Task: estimate the PET-OMat-S (machine-learned potential) result for Ga replacing Sn (next to 3 Ge and 1 Si) in Sn₂SiGe₃ [P3m1, no. 156] (1 out of 8).
Answer: substitution energy -0.14 eV

Q: What does rev-vdW-DF2 give for the (11-20) PtCoO₂ delafossite surface (thickness t = 7.1 Å)?
A: The density of states within about 0.2 eV of the Fermi level is 0.565 states/eV per atom.

Q: What does PET-MAD-S 1.6 (machine-learned potential) give for a neutral vacancy on the Si sublattice (next to 5 Si, 1 Ta and 4 W) in TaW₃Si₈ (tantalum tungsten silicide) [Pmmm, no. 47] (24-atom supercell, referenced to the pure elements)?
A: The formation energy is 2.16 eV.

Q: What does TPSS give for the (110) surface of zinc-blende ZnSe [F-43m] (12.0 Å film)?
A: The ionization energy is 5.70 eV.
As measured, it has an ionisation energy of 6.82 eV ((110) face).